Compound & Symmetry & Theory & Remark & Result & measured \\
\hline
La6TcO12 & R-3 & DFT-r2SCAN & - & formation energy -3.28 eV/atom & - \\
Ba$_{2}$GeRh & P2$_{1}$/m, #11 & DFT-r2SCAN & - & formation energy -0.54 eV/atom & - \\
BiSbTe$_{3}$ & R3m, #160 & r2SCAN+rVV10 & - & volume 34.0 Å³/atom & - \\
periclase (magnesium monoxide) & - & the RPA on the volume (on r2SCAN's orbitals) & - & volume by the RPA 9.26 Å³ per atom & volume = 9.44 Å³/atom (diffraction) \\
rhombohedral chromic sulfide & - & DFT-r2SCAN & - & density 3.86 g/cm³; energy above competing phases -51 meV/atom; cohesive energy 4.21 eV/atom & density = 3.92 g/cm³ (rhombohedral, theoretical density); Cr2S3 (phase not stated): cohesive energy = 4.05 eV per atom (heats of formation) \\
As$_{2}$BK$_{3}$ & C2/c, #15 & DFT-HSE06 & - & computed least direct gap 2.40 eV & - \\
Li2SO4·H2O & P21 & DFT-r2SCAN & - & formation energy -1.75 eV/atom & formation enthalpy = -1736 kJ/mol for Li2SO4(H2O) (298.15 K) \\
BiCa$_{3}$P & Pm$\bar{3}$m, #221 & DFT-HSE06 & - & computed band gap 0.62 eV & - \\
SiTe$_{4}$Zn$_{2}$ & I$\bar{4}$, #82 & DFT-HSE06 & - & computed least direct gap 1.80 eV; computed band gap with spin-orbit coupling 1.32 eV & - \\
(104) 1212-type Cu$_{2}$O$_{7}$Sr$_{2}$TlY surface & - & DFT-r2SCAN & may be polar & surface energy 1.05 J/m2 & - \\
BaNd$_{2}$NiO$_{5}$ & Immm, #71 & r2SCAN+U & - & bulk modulus 132 GPa & - \\
SrRh2H7 & Cmmm & DFT-r2SCAN & - & density 5.66 g/cm³; energy above competing phases 14 meV/atom; cohesive energy 3.27 eV/atom; states at Fermi level 0.07 per eV per atom & - \\
(001) HfLi$_{2}$Se$_{3}$ surface & C2/m, #12 & r2SCAN+rVV10 & may be polar & surface energy 1.19 J/m2 & - \\
O$_{6}$SnTi$_{2}$ & Pbcn, #60 & r2SCAN+U+rVV10 & - & magnetic moment 0.00 μB/atom & - \\
Ba4FeNbO8 & Cmmm & DFT-HSE06 & - & formation energy -2.72 eV/atom & - \\
Ge$_{3}$Pd$_{2}$Pr$_{3}$ & Cmcm, #63 & DFT-r2SCAN & - & formation energy -0.98 eV/atom & - \\